DFT results

Compound & Space group & Method & Mean atomic volume [Å³ per atom] & measured \\
\hline
La5Ge3 & P63/mcm & rev-vdW-DF2 & 29.8 & - \\
rutile MnF$_{2}$ & No. 136 & OFR2 & 12.8 & volume 13.11 Å³/atom (diffraction) \\
zinc-blende CdTe & - & r²SCAN0 & 34.9 & volume 34.01 Å³/atom (diffraction) \\
fluorite-type LaH2 & Fm-3m & PBE+D3 & 14.6 & volume 15.00 Å³/atom (diffraction) \\
Hf$_{2}$SnC MAX phase & No. 194 & HSE06+D3 & 16.6 & - \\
Ca2Ta2O7 & C2 & PBE0 & 12.9 & Ca2Ta2O7 (Fd-3m): volume 12.67 Å³/atom (diffraction) \\
AuGa$_{2}$ & No. 225 & r²SCAN, at 300 K with vibrations & 19.2 & volume 18.57 Å³/atom (diffraction) \\
LuSi & No. 63 & vdW-DF2 & 21.1 & - \\
Bi4Si3O12 & I-43d & DFT-PBE & 15.0 & volume 14.32 Å³/atom (diffraction) \\
RbPSe$_{6}$ & No. 29 & DFT-PBEsol & 28.2 & volume 28.92 Å³/atom (293 K, diffraction) \\
ZnS$_{2}$ & No. 205 & r²SCAN-L & 17.6 & - \\
Pd2HfGa & Fm-3m & PET-OMATPES (a learned potential that was trained on r²SCAN), at its own relaxed structure and not DFT's & 16.2 & - \\
beta-MgMoO$_{4}$ & No. 12 & PET-MAD (a learned potential that was trained on r²SCAN), at its own relaxed structure and not DFT's & 13.4 & volume 13.23 Å³/atom (293 K, diffraction) \\
SbTeI & No. 12 & r²SCAN+rVV10 & 35.7 & volume 34.63 Å³/atom (diffraction) \\
orthorhombic CuFe$_{2}$S$_{3}$ & - & DFT-HSE06 & 19.3 & volume 18.68 Å³/atom (diffraction) \\
C15 ScCo$_{2}$ & - & PET-OMATPES (a learned potential that was trained on r²SCAN), at its own relaxed structure and not DFT's & 13.7 & volume 13.63 Å³/atom (diffraction) \\
C15 LaRh$_{2}$ & - & HSE06+D3 & 17.5 & volume 18.49 Å³/atom (diffraction) \\
Cs$_{2}$Ba$_{3}$(P$_{2}$O$_{7}$)$_{2}$ & No. 19 & HSE06+D3 & 17.2 & volume 17.60 Å³/atom (296 K, diffraction) \\
NaBa2Cu3S5 & C2/m & DFT (LDA) & 19.8 & volume 21.35 Å³/atom (293 K, diffraction) \\
Cs$_{2}$Cd$_{3}$Te$_{4}$ & No. 72 & revPBE & 43.4 & volume 37.08 Å³/atom (diffraction) \\
Na2Te & Fm-3m & rev-vdW-DF2 & 32.2 & volume 32.42 Å³/atom (diffraction) \\
Heusler Mn$_{2}$VAl & - & vdW-DF-cx & 11.9 & - \\
Hf$_{3}$Si$_{2}$ & No. 127 & LAK & 18.4 & - \\
SiP2O7 & Pa-3 & HSE06+D3 & 11.1 & SiP2O7 (P21/c): volume 11.01 Å³/atom (diffraction) \\